Calculated properties

r2SCAN+rVV10 gives the (100) surface of AlTe [P21/c] a VBM depth below vacuum of 4.88 eV.

DFT-HSE06 gives nickel diarsenate (Ni2As2O7) [P-3] a computed minimum direct band gap of 2.86 eV and a computed band-gap energy (incl. SOC) of 2.64 eV.

DFT-r2SCAN predicts that the (111) surface of ZrSi2 [Cmcm] has a work function Φ of 4.00 eV. Measurements on ZrSi2 (Cmcm) find a work function of 3.95 eV.

DFT-r2SCAN gives CaThB4C2 [R-3m] an atomic volume of 12.1 Å³/atom.

derived from HSE06, and from the study of doping limits (r2SCAN, against HSE06's band edges) gives Li2HgZnGa2S6 [C2] a Fermi energy range ΔEF between the two doping limits of 0.91 eV.

rev-vdW-DF2 predicts that MgTe2 [P-3m1] has a volumetric mass density of 5.40 g/cm³, a ΔE vs. competing phases of 276 meV atom⁻¹ and a DOS(EF) of 0.59 per eV per atom.

DFT-r2SCAN gives V4P3S [P63/mmc] a bulk modulus B0 of 117 GPa.

a hybrid's calculation of manganese's light (HSE06 ΔSCF on r2SCAN+U's structure, scaled to measurement) predicts that okayamalite (Ca2SiB2O7) has a Mn²⁺ emission energy of 2.13 eV.

DFT-r2SCAN predicts that CaIrO3 [R-3] (remark: the magnetic order is undecided) has a maximum magnetic moment on an individual atom of 0.45 μ_B, a volume magnetization μ0M of 0.00 T, an absolute spin polarisation at the Fermi level of 0.00 % and a lowest energy among non-FM spin configurations, referenced to FM of -1 meV per magnetic atom. In the lab, CaIrO3 (Cmcm) shows a saturation moment per atom of 0.008 μB (polycrystal, 5 K, SQUID magnetometry).

DFT-r2SCAN predicts that the (10-13) surface of TiAuAl [P63/mmc] has an E_surf of 1.57 J/m^2.

DFT-HSE06 gives CsAg2I3 [Cmcm] a computed minimum direct band gap of 3.31 eV and a computed band-gap energy (incl. SOC) of 3.04 eV.

DFT-HSE06 predicts that Al8SbP7 [P3m1] has a magnetic moment of 0.00 μ_B/atom.